Calculated properties

According to mBEEF, Al substituting for Ge (4-fold site) in Ca2Ir4CuGe3 [C222] (1 in 9) has a density of states within about 0.4 eV of the Fermi level of 0.372 states/eV per atom.
At the HSEsol level, Tl3TaS3Se [R3m] shows a calculated widest gap near the Fermi level of 2.835 eV and a calculated gap between filled and empty levels of 2.835 eV.
According to SOGGA11, neutral antisite zinc on the sulfur sublattice (site 4 of 4) in Mg2Zn3S4Se [Imm2] (30-atom simulation cell, with respect to the elemental phases) (remark: doubtful: it includes the strain energy of another functional's geometry) has a formation energy of 4.4 eV.
At the DFT-LDA level, cadmium substituting for aluminum (site 2 of 2) in Ga2Al3N5 [Imm2] (on 1 of 15 sublattice sites) shows a calculated widest gap near the Fermi level of 2.538 eV and a calculated gap between filled and empty levels of 0.000 eV. Experiment gives Al0.6Ga0.4N (alloy, wurtzite, P63mc) a band gap of 4.72 eV (film, 295 K, optical transmission).